Computed values

hybrid DFT (HSE06) run on Rb2NaLiTe2 [P4/nmm] finished: calculated band gap E_g = 2.92 eV
r²SCAN+U run on Bi4NiCoO8 [P4/n] finished: calculated band gap E_g = 1.88 eV
DFT (r2SCAN) run on Eu2Ir2Sn [Cmmm] finished: calculated band gap E_g = 0.00 eV
hybrid DFT (HSE06) run on fluorosilane (SiH3F) [Cmc21] finished: calculated band gap E_g = 7.15 eV
hybrid DFT (HSE06) run on Bi2AlS2Cl5 [P-1] finished: calculated band gap E_g = 2.40 eV
hybrid DFT (HSE06) run on LiC3I [P3] finished: calculated band gap E_g = 0.06 eV
DFT (r2SCAN) run on Cu6FeO8 [Fm-3m] finished: calculated band gap E_g = 0.00 eV
HSEsol run on TlSi2BTe6 [P1] finished: calculated band gap E_g = 1.89 eV
hybrid DFT (HSE06) run on erbium yttrium chloride (ErYCl6) [P-3] (remark: 4f levels left out) finished: calculated band gap E_g = 5.10 eV
DFT (r2SCAN) run on La-Pt-Zn compound La2Pt3Zn [P63/mmc] finished: calculated band gap E_g = 0.00 eV
hybrid DFT (HSE06) run on PdSeS [P21/c] finished: calculated band gap E_g = 0.99 eV; vs measured: PdSeS (PdS2 type): band gap = 0.65 eV
r²SCAN+rVV10 run on NaRaBi [P-62m] finished: calculated band gap E_g = 0.47 eV
hybrid DFT (HSE06) run on rhombohedral lanthanum gallate finished: calculated band gap E_g = 5.59 eV; vs measured: LaGaO3 (orthorhombic perovskite, Pnma): band gap = 4.4 eV
hybrid DFT (HSE06) run on AuGeP [R3m] finished: calculated band gap E_g = 1.21 eV
r²SCAN+rVV10 run on niobium vanadium oxide (NbVO4) [Pna21] finished: calculated band gap E_g = 0.38 eV
hybrid DFT (HSE06) run on cesium mercury chloride (CsHg4Cl5) [C2/m] finished: calculated band gap E_g = 3.47 eV
DFT (r2SCAN) run on Ba-Zn-Sn compound BaZnSn [P-6m2] finished: calculated band gap E_g = 0.00 eV
r²SCAN+U run on iron(II) oxide (FeO) [P3121] finished: calculated band gap E_g = 1.56 eV
hybrid DFT (HSE06) run on cesium rubidium oxide (CsRbO) [R3m] finished: calculated band gap E_g = 1.50 eV
hybrid DFT (HSE06) run on rubidium beryllium fluoride (RbBe2F5) [C2] finished: calculated band gap E_g = 9.60 eV
hybrid DFT (HSE06) run on Y2HgO2Cl4 [P21] finished: calculated band gap E_g = 4.34 eV
hybrid DFT (HSE06) run on Lu3CN [P3m1] finished: calculated band gap E_g = 0.00 eV
r²SCANh run on mercuric sulfate (HgSO4) [C2] finished: calculated band gap E_g = 3.50 eV; vs measured: HgSO4 (Pmn21): band gap = 4.13 eV (298 K, UV-Vis-NIR transmittance)
DD-r²SCANH run on beta-beryllium oxide finished: calculated band gap E_g = 11.30 eV; vs measured: BeO (wurtzite, P63mc): band gap = 10.6 eV
hybrid DFT (HSE06) run on TlI [I-43m] finished: calculated band gap E_g = 3.99 eV; vs measured: TlI (Cmcm): band gap = 2.8 eV
hybrid DFT (HSE06) run on mercury cobalt selenide (HgCoSe2) [I-42d] finished: calculated band gap E_g = 1.78 eV
hybrid DFT (HSE06) run on silver pertechnetate (AgTcO4) [I-42m] finished: calculated band gap E_g = 2.37 eV
hybrid DFT (HSE06) run on rubidium thallium fluoride (RbTl4F5) [I4/m] finished: calculated band gap E_g = 3.69 eV
GW (G0W0@r²SCAN) run on SrHCl [P4/nmm] finished: calculated band gap E_g = 6.41 eV
DD-r²SCANH with spin-orbit coupling run on lithium gold fluoride (Li2AuF5) [P-1] finished: calculated band gap E_g = 6.41 eV
hybrid DFT (HSE06) run on lutetium copper telluride (LuCuTe2) [P3m1] finished: calculated band gap E_g = 1.24 eV
hybrid DFT (HSE06) run on MnGaSb2O6 [P-1] finished: calculated band gap E_g = 2.95 eV